cubic CsPbF3 [Pm-3m], +1% biaxial strain in the (001) plane by DFT-LDA -> cell volume per atom 21 Å3/atom [experiment: unstrained CsPbF3 (Pm-3m): volume 21.77 Å³/atom (diffraction)]
Zn2SeTe [R3m], +3% uniaxial strain along [0001] by r²SCAN -> cell volume per atom 26 Å3/atom
CdZn2O3 [No. 156] by SevenNet-0 (machine-learned potential) -> cell volume per atom 14 Å3/atom
In3P2As [No. 156], (0001) biaxial strain, ε = -1% by PBE+D3 -> cell volume per atom 26 Å3/atom
Fe2Co2Ni [No. 107] by MACE-MPA-0 (machine-learned potential) -> cell volume per atom 11 Å3/atom
Ta2WMo2 [No. 69] by EAM (force field) -> cell volume per atom 16 Å3/atom
ordered ZnS0.5Te0.5 [No. 160], (0001) biaxial strain, ε = +0.8% by PBE+D3 -> cell volume per atom 24 Å3/atom
cubic perovskite MgSnO3, at 10 gigapascals by PET-MAD-S 1.6+D3(BJ) (machine-learned potential) -> cell volume per atom 12 Å3/atom
Sc2AlN3 [I4/mmm] by GGA-PBE -> cell volume per atom 11 Å3/atom
Ba2BiTaO6 [No. 25] by r2SCAN+rVV10 -> cell volume per atom 17 Å3/atom
La4C2N5 [No. 12] by GGA-PBEsol -> cell volume per atom 14 Å3/atom
cubic BaSnO3 by SCAN -> cell volume per atom 14 Å3/atom [experiment: volume 13.87 Å³/atom (diffraction)]
ordered Ba0.5Sr0.5Hf0.5Ti0.5O3 [No. 216] by GGA-PBEsol -> cell volume per atom 13 Å3/atom
FeBiI [No. 31], uniaxial [001] strain of -2.25% by PET-OMat-S (machine-learned potential) -> cell volume per atom 24 Å3/atom
GaSb [No. 119], at 1 gigapascals by MACE-MPA-0 (machine-learned potential) -> cell volume per atom 23 Å3/atom
CuGaW2O8 [No. 3], (100) biaxial strain, ε = -1.5% by GGA-PBEsol -> cell volume per atom 11 Å3/atom